Calculated properties

PBEsol run on LaNaO6Ru2 (P4/mmm, #123) finished: volume = 11.7 Å3/atom
optB88-vdW run on HfSe10Ti4 (P-3m1, #164), under biaxial strain of +2.4% in the (0001) plane finished: volume = 23.8 Å3/atom
PBEsol run on As2In3Sb (P1, #1) (remark: doubtful: it relaxed to a cell whose proportions differ from the given one's by over 8%) finished: volume = 30.3 Å3/atom
LDA run on CoS2Sb6 (P-62m, #189) finished: volume = 22.0 Å3/atom
LDA run on high quartz (silicon dioxide), at 10 GPa finished: volume = 12.4 Å3/atom [measured: SiO2 (P6222) at ambient pressure: volume = 13.23 Å³/atom (diffraction)]
PET-MAD-S 1.6 (machine-learned potential) run on MgS4Zn3 (P3m1, #156), uniaxially strained by -2.4% along [0001] finished: volume = 20.1 Å3/atom
PET-MAD-S 1.6 (machine-learned potential) run on In4PSb3 (P-43m, #215) finished: volume = 32.4 Å3/atom
PBEsol run on In3Na2PbSn2 (Pmmm, #47) (remark: doubtful: the cell isn't fully relaxed) finished: volume = 26.3 Å3/atom
WC run on Al4PSb3 (P-43m, #215), uniaxially strained by +1% along [111] finished: volume = 27.4 Å3/atom
PBE run on AlAsGaN (P3m1, #156), under biaxial strain of +1% in the (0001) plane finished: volume = 17.2 Å3/atom
PBEsol run on B1 lithium hydride finished: volume = 7.9 Å3/atom [measured: volume = 8.45 Å³/atom (diffraction)]
PBE run on As2SrZn2 (P-3m1, #164) finished: volume = 23.0 Å3/atom
PET-MAD-S 1.6 (machine-learned potential) run on MnP-type NiSi (Pnma), at 5 GPa finished: volume = 11.6 Å3/atom [measured: NiSi (Pnma) at ambient pressure: volume = 12.09 Å³/atom (diffraction)]
PET-OMat-S (machine-learned potential) run on NaCl-type lithium iodide, at 3 GPa finished: volume = 24.2 Å3/atom [measured: LiI (Fm-3m) at ambient pressure: volume = 27.00 Å³/atom (diffraction)]
LDA run on rock-salt ZrN (Fm-3m) finished: volume = 11.6 Å3/atom [measured: volume = 11.99 Å³/atom (diffraction)]
PBEsol run on LaO7ScSi2 (C2, #5), at 8 GPa finished: volume = 11.9 Å3/atom
PET-OMat-S (machine-learned potential) run on GePb (F-43m, #216) finished: volume = 33.5 Å3/atom
PET-MAD-S 1.6 (machine-learned potential) run on AlCuTa2 (Pmmm, #47) finished: volume = 15.5 Å3/atom
PBEsol run on Pd4GeSi (C2/m), -1.2% biaxial strain in the (001) plane finished: volume = 15.5 Å3/atom
LDA run on chalcopyrite zinc tin diarsenide finished: volume = 24.9 Å3/atom [measured: volume = 25.04 Å³/atom (diffraction)]
MACE-MPA-0+D3(BJ) (machine-learned potential) run on BaH2 (P42/mnm) finished: volume = 23.7 Å3/atom [measured: BaH2 (Pnma): volume = 18.54 Å³/atom (diffraction)]
Tersoff (force field) run on Ge5Si (I-4m2, #119), at 1.5 GPa finished: volume = 21.8 Å3/atom
PBE+U run on F12K2Mn3Zr (R-3m, #166) finished: volume = 18.8 Å3/atom
PET-OMat-S (machine-learned potential) run on manganese monogermanide (P2_13, #198) finished: volume = 13.7 Å3/atom